Compound & Symmetry & Case & Method & Remark & Highest optical phonon frequency at Γ [cm⁻¹] & measured \\
\hline
ω-Nb & P6/mmm & -1.5% uniaxial strain along [1-100] & EAM (force field) & without LO-TO splitting & 129 & - \\
orthorhombic Ti$_{4}$Co$_{3}$Cu & Pmmm, orthorhombic & +4.5% shear strain between [100] and [010] & PET-OMat-S (machine-learned potential) & without LO-TO splitting & 297 & - \\
Cr3Si-type Ti$_{3}$Pt & - & at 1.5 GPa & MEAM (force field) & without LO-TO splitting & 376 & - \\
Ca2ZnAl3 & R-3m & - & DFT-PBEsol & without LO-TO splitting & 339 & - \\
VNO5 & P4/nmm & - & rVV10 & without LO-TO splitting & 978 & - \\
tetragonal Cu$_{2}$PS$_{4}$ & I-42m, tetragonal & - & DFT-r2SCAN & without LO-TO splitting & 517 & - \\
Mg2Cd2HgTe5 & R3m & -1.2% biaxial strain in the (0001) plane & DFT-HSE06 & without LO-TO splitting & 278 & - \\
monoclinic GaAlB$_{2}$P$_{4}$ & Pm, monoclinic & -2.4% biaxial strain in the (100) plane, other dimensions held & DFT-HSE06 & without LO-TO splitting & 777 & - \\
orthorhombic Sr$_{2}$AgAuPd$_{2}$Si$_{4}$ & C222, orthorhombic & - & DFT-HSE06 & without LO-TO splitting & 355 & - \\
CaGa2S4 & Cccm & - & DFT-r2SCAN & without LO-TO splitting & 414 & - \\
hexagonal AlB$_{2}$ & P6/mmm, hexagonal & - & DFT-HSE06 & doubtful: the k-mesh, or the interpolation on it, may be too coarse; without LO-TO splitting & 995 & highest zone-centre phonon 980 cm⁻¹ (hexagonal AlB2-type, Raman scattering) \\
tetragonal TiCuAl$_{4}$ & P4/mmm, tetragonal & - & EAM (force field) & doubtful: it relaxed to a cell whose proportions differ from the given one's by over 8%; without LO-TO splitting & 281 & - \\
tetragonal CdSc$_{3}$Ag$_{2}$ & P4/mmm, tetragonal & - & PET-MAD-S 1.6 (machine-learned potential) & without LO-TO splitting & 205 & - \\
cubic Ti$_{6}$PdPt & Pm-3, cubic & +1.5% biaxial strain in the (110) plane & DFT-HSE06 & without LO-TO splitting & 301 & - \\
tetragonal Ag$_{2}$GaBO$_{4}$ & I-4, tetragonal & - & N12-SX & without LO-TO splitting & 899 & - \\
orthorhombic Hf$_{3}$RuN$_{4}$ & Cmmm, orthorhombic & - & DFT-PBEsol & without LO-TO splitting & 561 & - \\
open-framework Si (Si24) & - & -1.6% uniaxial strain along [010] & DFT (LDA) & without LO-TO splitting & 546 & unstrained Si (diamond, Fd-3m): highest zone-centre phonon 520.2 cm⁻¹ (single crystal, 298 K, Raman scattering) \\
rhombohedral Al$_{2}$AsSb & R3m, rhombohedral & -0.5% uniaxial strain along [11-20] & DFT-r2SCAN & without LO-TO splitting & 362 & - \\
orthorhombic FeAu$_{5}$ & Cmmm, orthorhombic & - & DFT-HSE06 & without LO-TO splitting & 163 & - \\
CrSiTe3 & R-3 & - & PET-OMat-S+D3(BJ) (machine-learned potential) & without LO-TO splitting & 500 & highest zone-centre phonon 518 cm⁻¹ (at a low temperature, by Raman spectroscopy, on a single crystal) \\
monoclinic Lu$_{2}$BiAsO$_{8}$ & C2, monoclinic & - & DFT-PBEsol & without LO-TO splitting & 753 & - \\
tetragonal Rb$_{2}$TeO$_{4}$ & I4/mmm, tetragonal & - & PET-OMat-S (machine-learned potential) & without LO-TO splitting & 677 & - \\
trigonal Pb$_{2}$CoZnO$_{2}$Se$_{2}$ & P3m1, trigonal & - & HISS & not the ground state; without LO-TO splitting & 593 & - \\
trigonal InAl$_{5}$As$_{4}$Bi$_{2}$ & P3m1, trigonal & - & PET-OMAD-S (machine-learned potential) & without LO-TO splitting & 353 & - \\
L12 Pt$_{3}$Ga & Pm-3m, cubic & - & BEEF-vdW & without LO-TO splitting & 178 & - \\
orthorhombic TaMoN$_{2}$ & Pmm2, orthorhombic & - & DFT-HSE06 & without LO-TO splitting & 627 & - \\
orthorhombic Rb$_{2}$PdSSe & Imm2, orthorhombic & - & DFT-r2SCAN & without LO-TO splitting & 305 & - \\
wurtzite GaP & P6$_{3}$mc, hexagonal & at 1 GPa & DFT-PBEsol & without LO-TO splitting & 372 & GaP (F-43m) at ambient pressure: highest zone-centre phonon 364.8 cm⁻¹ (far-infrared ellipsometry) \\
rhombohedral KTaO$_{3}$ & R-3, rhombohedral & - & PET-OMAD-S (machine-learned potential) & without LO-TO splitting & 761 & KTaO3 (phase not stated): highest zone-centre phonon 837 cm⁻¹ (12 K, LO4 mode, infrared) \\
rhombohedral BSeF & R3m, rhombohedral & - & rev-vdW-DF2 & without LO-TO splitting & 1185 & - \\
Ni2GeO4 & Fd-3m & - & HISS & without LO-TO splitting & 814 & - \\
orthorhombic Sc$_{2}$TiN & Immm, orthorhombic & - & DFT-HSE06 & without LO-TO splitting & 553 & - \\